Simulation summary

Compound & Symmetry & Case & Theory & Result & experiment \\
\hline
CaAuBi & P4/nmm & - & OFR2 & atomic volume 26 Å³/atom & CaAuBi (F-43m): volume 26.80 Å³/atom (diffraction) \\
Fe2Ni9Si & P4/mmm & - & DFT-PBEsol & magnetization M 0.8 μ_B/atom & - \\
GaSnBi & I4mm & ε_biax = -1% in the (100) plane & DFT-PBEsol & atomic volume 25 Å³/atom & - \\
Ag3CuRu2 & Amm2 & - & mBEEF & magnetization M 0.6 μ_B/atom & - \\
Bi2Si2O7 & C2/m & ε_biax = -0.5% in the (001) plane & DFT-r2SCAN & atomic volume 14 Å³/atom & - \\
C40 niobium disilicide & P6222 & - & DFT (LDA) & formation energy from the elements -0.6 eV per atom & formation enthalpy -161.1 kJ/mol (powder, 298 K, direct synthesis calorimetry) \\
Hg4ZnSeTe4 & I-4m2 & -1% biaxial strain in the (001) plane & DFT-HSE06 & computed band gap 0.2 eV & - \\
LaAuCdAs2 & P3m1 & - & PET-OMAD-S (machine-learned potential) & atomic volume 24 Å³/atom & - \\
Ba2MgAgAl4 & C2/m & uniaxial strain ε = +0.8% along [010] & DFT-HSE06 & computed band gap 0.0 eV & - \\
Sn6SSeTe4 & Cm & - & PET-MAD-S 1.6 (machine-learned potential) & compression modulus 29 GPa & - \\
Mg5Zr4 & I4/mmm & (110) biaxial strain, ε∥ = +2%, ε⊥ = 0 & WC & N(E) within ~0.2 eV of EF 0.732 states/eV per atom & - \\
Ti4AlN3 MAX phase & - & [1-100], [11-20] shear strain component = +1.8% & HISS & strain energy 2.147 meV/atom; shearing stress (τ) 3.000 GPa & - \\